DFT results

PBEsol predicts that cinnabar HgTe (P3121) (at 1 GPa) has an average volume per atom of 29.0 Å³ per atom. In the lab, HgTe (F-43m) at ambient pressure shows a volume of 33.85 Å³/atom (diffraction).

LDA predicts that the tin silicide SnSi$_5$ (P3m1, no. 156) (-0.5% isotropic strain within the (0001) plane) has an average volume per atom of 21.6 Å³ per atom.

revPBE predicts that ordered Mg$_{0.5}$Zn$_{0.5}$Te (P3m1, no. 156) (+1.5% isotropic strain within the (11$\bar{2}$0) plane) has an average volume per atom of 33.4 Å³ per atom.

PBEsol gives wurtzite cadmium sulfide (P6$_3$mc, no. 186) (+2.4% isotropic strain within the (11$\bar{2}$0) plane) an average volume per atom of 25.4 Å³ per atom. In experiments on unstrained CdS (P63mc), the volume is 25.12 Å³/atom (diffraction).